Simulation summary

* NdAgSeTe (R-3m, #166): DFT (PBEsol) calculated bandgap energy 0.0 eV
* WNi7 (I4/mmm): DFT (PBEsol) calculated bandgap energy 0.0 eV
* GeH3BCl5AsSi (P21/m, #11), at 1 GPa: GW (G0W0 from r2SCAN) calculated bandgap energy 4.8 eV
* MoCoNiSi6 (Imm2, #44): DFT-LDA calculated bandgap energy 0.0 eV
* MnCoPd2Ni8 (P-1): HSE12s calculated bandgap energy 0.0 eV
* TiNi5 (Cmmm), -1.5% biaxial strain in the (001) plane: HSE06 hybrid DFT calculated bandgap energy 0.0 eV
* Sr2MgBi2 (Cmc21, #36): HSE06 hybrid DFT calculated bandgap energy 1.0 eV
* TiNbZn4 (F-43m, #216): HSE12 calculated bandgap energy 0.0 eV
* Fe2P-type Pd2Si, +2% (10-10) biaxial strain: HSE06 hybrid DFT calculated bandgap energy 0.0 eV; vs lab value: unstrained Pd2Si (P-62m): band gap 0 eV (a metal, no gap)
* Ge6H18F2N2Pd (C2/m): r2SCAN+rVV10+SOC calculated bandgap energy 2.5 eV
* SrHfO3 (Cmcm, #63): HSE06 hybrid DFT calculated bandgap energy 4.9 eV; vs lab value: SrHfO3 (cubic perovskite, Pm-3m): band gap 6.1 eV
* wurtzite-stannite Cu2ZnSiSe4, at 2 GPa: HSE12 calculated bandgap energy 2.2 eV; vs lab value: Cu2ZnSiSe4 (Pmn21): band gap 2.35 eV (roughly, a direct gap, at room temperature, by electrolyte electroreflectance, on a single crystal)
* NbMoAs4 (P2/m, #10), shear strain of +1.5% between the [010] and [001] directions: DFT (PBEsol) calculated bandgap energy 0.0 eV
* Na2SiSe3 (Cmc21, #36): B1WC calculated bandgap energy 3.2 eV
* RbVOBr4 (C2, #5): r2SCAN+D3(BJ) calculated bandgap energy 1.0 eV
* Nb2Ru3Sn2 (R3m, #160), shear strain of +0.75% between the [1-100] and [11-20] directions: HSE06 hybrid DFT calculated bandgap energy 0.7 eV
* C2H4N2S2 (P21/c, #14): HSE06+D3(BJ) calculated bandgap energy 3.1 eV
* Rh5Ge (C2/m), -1.5% biaxial strain in the (001) plane: r2SCAN meta-GGA calculated bandgap energy 0.0 eV
* C4H6I2N2Zn (Cmcm, #63), at 2 GPa: sX-LDA calculated bandgap energy 4.5 eV
* Ta2Ir5Co (Amm2, #38), -0.5% (001) biaxial strain: r2SCAN-L calculated bandgap energy 0.0 eV
* Ba3SrGe2O6 (P-3m1, #164), -1% (10-10) biaxial strain: rMS-RPBEl calculated bandgap energy 2.6 eV
* In5AlAs6 (P3m1, #156): r2SCAN meta-GGA calculated bandgap energy 0.4 eV
* IrSn2 (Fm-3m, #225): HSE06 hybrid DFT calculated bandgap energy 0.0 eV; vs lab value: band gap 0 eV (a metal, no gap)
* In6P3AsSb2 (P3m1, #156), ε_[0001] = -1%, uniaxial: M06-HF calculated bandgap energy 4.3 eV